Benchmark for Ca5Ge3O11 (P-1)

### Volume
| source | value | notes |
|---|---|---|
| r2SCANh | 13.59 Å³/atom | calculated |
| DFT-r2SCAN | 13.67 Å³/atom | calculated |
| r2SCAN+rVV10 | 13.45 Å³/atom | calculated |
| expt. | 13.60 Å³/atom | diffraction |